Calculated properties

Y4C3 in R-3m, rhombohedral, at 4 GPa by SevenNet-0 (machine-learned potential) → average volume per atom 18.7 Å3/atom
Ba2Os3O8 in C2/m, monoclinic by PBEsol → average volume per atom 14.9 Å3/atom
Nb3ZrBi2P2 in P3m1, trigonal by r²SCAN+SOC → average volume per atom 20.2 Å3/atom
Ti2SnN in P6_3/mmc, hexagonal, +2% biaxial strain in the (0001) plane by N12 → average volume per atom 14.5 Å3/atom
NaCl-type hafnium carbide by r2SCAN → average volume per atom 12.4 Å3/atom
LiAlZr2O6 in Pmm2, orthorhombic by SevenNet-l3i5+D3(BJ) (machine-learned potential) → average volume per atom 12.9 Å3/atom
RbCeTe2 in R-3m by PET-OMat-S (machine-learned potential) → average volume per atom 41.1 Å3/atom; vs measured: volume 39.57 Å³/atom (diffraction)
Na2TlPTe4 in I-42m, tetragonal by MS2 → average volume per atom 33.9 Å3/atom
Nb5WCo4 in P4/mmm, tetragonal by PET-OMat-S (machine-learned potential) (remark: doubtful: it relaxed to a cell whose proportions differ from the given one's by over 8%) → average volume per atom 15.3 Å3/atom
GaAl3B2N6 in P3m1, at 10 GPa by PBEsol → average volume per atom 8.7 Å3/atom
Cs2Te3 in Cmc2_1, orthorhombic, +1% uniaxial strain along [100] by r2SCAN → average volume per atom 47.3 Å3/atom
Sn4SiCGe4 in P1, triclinic, +1% biaxial strain in the (001) plane by GFN1-xTB (tight binding) → average volume per atom 23.4 Å3/atom
NbAu4 in I4/m, tetragonal by PET-OMat-S (machine-learned potential) → average volume per atom 17.8 Å3/atom
Ta2MoCoIr2Si3 in Amm2, orthorhombic by PBEsol → average volume per atom 13.9 Å3/atom
BaCaPt in P4/nmm, tetragonal by PET-MAD-S 1.6 (machine-learned potential) → average volume per atom 31.0 Å3/atom
K3Ag2AuAs2 in C2/m, monoclinic, +2.4% biaxial strain in the (001) plane by PBEsol → average volume per atom 27.6 Å3/atom